{"formula": "AlC2RuTi4", "sg": "P-6m2, No. 187", "xc": "DFT-HSE06", "volume [Å³ per atom]": 13}
{"formula": "Zn2STe", "sg": "P-4m2", "xc": "PET-OMat-S (machine-learned potential)", "volume [Å³ per atom]": 25}
{"formula": "LaScCu2O2Te2", "sg": "P4mm", "xc": "MACE-MPA-0 (machine-learned potential)", "volume [Å³ per atom]": 19}
{"formula": "ordered Sn0.5Ge0.5S0.5Se0.5", "sg": "Pmmn, No. 59", "case": "under 1.5 GPa", "xc": "DFT (LDA)", "volume [Å³ per atom]": 22}
{"formula": "O2SrZn", "sg": "Cmcm, No. 63", "xc": "vdW-DF3-opt1", "volume [Å³ per atom]": 14, "expt.": "O2SrZn (Pnma): volume = 13.90 Å³/atom (diffraction)"}
{"formula": "ordered Cd0.4Hg0.6S0.2Te0.8", "sg": "Cm, No. 8", "xc": "N12", "volume [Å³ per atom]": 33}
{"formula": "AgScYZn", "sg": "F-43m, No. 216", "xc": "vdW-DF3-opt1", "volume [Å³ per atom]": 21}
{"formula": "Al3Ni2Ru", "sg": "P-3m1, No. 164", "xc": "DFT-HSE06", "volume [Å³ per atom]": 12}
{"formula": "LaMgZn2Al2", "sg": "P-3m1", "xc": "GAM", "remark": "doubtful: it relaxed to a cell whose proportions differ from the given one's by over 8%", "volume [Å³ per atom]": 20}
{"formula": "AsBaBrMg", "sg": "P4/nmm, No. 129", "case": "-2% isotropic strain within the (110) plane", "xc": "DFT-r2SCAN", "volume [Å³ per atom]": 29}
{"formula": "BeHg4SeTe4", "sg": "R3m, No. 160", "xc": "N12", "volume [Å³ per atom]": 31}
{"formula": "AgCuHgS4Sn", "sg": "I-4, No. 82", "case": "+1.5% isotropic strain within the (001) plane", "xc": "PET-MAD-S 1.6 (machine-learned potential)", "volume [Å³ per atom]": 23}
{"formula": "HfZrCN", "sg": "I41md", "xc": "DFT-PBEsol", "volume [Å³ per atom]": 12}
{"formula": "ordered CdS0.25Se0.5Te0.25", "sg": "R3m, No. 160", "xc": "r²SCAN+SOC", "volume [Å³ per atom]": 29}
{"formula": "Al2CO", "sg": "P-4m2", "case": "-1% biaxial strain in the (001) plane", "xc": "DFT-r2SCAN", "volume [Å³ per atom]": 11}
{"formula": "Cu2Ta3", "sg": "I4/mmm, No. 139", "xc": "DFT-PBEsol", "volume [Å³ per atom]": 15}
{"formula": "GaOY3", "sg": "Pm-3m, No. 221", "xc": "DFT-PBEsol", "volume [Å³ per atom]": 20}
{"formula": "OSc6", "sg": "P-31m, No. 162", "case": "under 1.5 GPa", "xc": "DFT-r2SCAN", "volume [Å³ per atom]": 21}
{"formula": "ordered Rb0.5K2.5P", "sg": "P3m1, No. 156", "case": "-1.5% isotropic strain within the (0001) plane", "xc": "DFT-HSE06", "volume [Å³ per atom]": 35}
{"formula": "NTi", "case": "-1.2% isotropic strain within the (111) plane", "xc": "DFT (LDA)", "volume [Å³ per atom]": 9, "expt.": "unstrained NTi (Fm-3m): volume = 9.51 Å³/atom (diffraction)"}
{"formula": "Sc3B4", "sg": "Immm", "xc": "DFT-PBEsol", "volume [Å³ per atom]": 12}
{"formula": "NbTiVW", "sg": "F-43m, No. 216", "xc": "DFT-HSE06", "volume [Å³ per atom]": 16}
{"formula": "BaPt", "sg": "P63/mmc, No. 194", "xc": "r²SCAN+rVV10", "volume [Å³ per atom]": 30, "expt.": "volume = 30.01 Å³/atom (293 K, diffraction)"}
{"formula": "FeO3Ti", "sg": "Amm2, No. 38", "xc": "TM", "volume [Å³ per atom]": 12, "expt.": "FeO3Ti (R-3): volume = 10.53 Å³/atom (diffraction)"}